Computed values

Formula & Symmetry & Case & Functional & Remark & Result & expt. \\
\hline
Ni6TaGeSi & P-6 & on the lattice of Pt6TaGeSi & PW91 & - & density of states within about 0.2 eV of the Fermi level 0.554 states/eV per atom & - \\
ZnCr2Se4 & Fd-3m & - & PET-OMat-S (machine-learned potential) & - & formation energy -0.60 eV/atom & - \\
AuMgPd6 & P4/mmm & - & SevenNet-0 (machine-learned potential) & - & formation energy -0.26 eV/atom & - \\
Cu2PdSn & P-6m2 & - & rSCAN & - & density of states within about 0.2 eV of the Fermi level 0.435 states/eV per atom; mean Fermi velocity 7.874 10⁵ m/s & - \\
rock-salt LaS & Fm-3m & - & DFT-r2SCAN & - & volume 25.5 Å³/atom & volume 24.24 Å³/atom (diffraction) \\
AuCoZn2 & P4/mmm & - & DFT-PBE & - & net magnetic moment 0.05 μB/atom & - \\
CrHf2N4Ti & P2/m & - & PET-OMat-S (machine-learned potential) & - & bulk modulus 226 GPa & - \\
HgP6Sn3Zn2 & P-4m2 & +2% (110) biaxial strain & PW91 & - & volume 25.1 Å³/atom & - \\
CdO4Sn2Zn & Imm2 & under 6 GPa pressure & MACE-MPA-0+D3(BJ) (machine-learned potential) & - & volume 14.6 Å³/atom & - \\
ordered Hf0.75Zr0.25O2 & I-42m & ε_[001] = +2%, uniaxial & MACE-MPA-0 (machine-learned potential) & - & energy relative to the unstrained cell 3.394 meV/atom; uniaxial stress, positive in tension 4.603 GPa & - \\
Cr2VAs2I2 & C2/m & -2% biaxial strain in the (001) plane & DFT-PBEsol & doubtful: the cells may differ in a second way, such as a distortion that only some of them made, so their differences needn't come from the stated change & lattice constant a 13.18 Å; strain normal to the (001) plane -0.647 % & - \\
Y2Sc3N5 & R-3m & - & vdW-DF-C09 & - & formation energy -2.33 eV/atom & - \\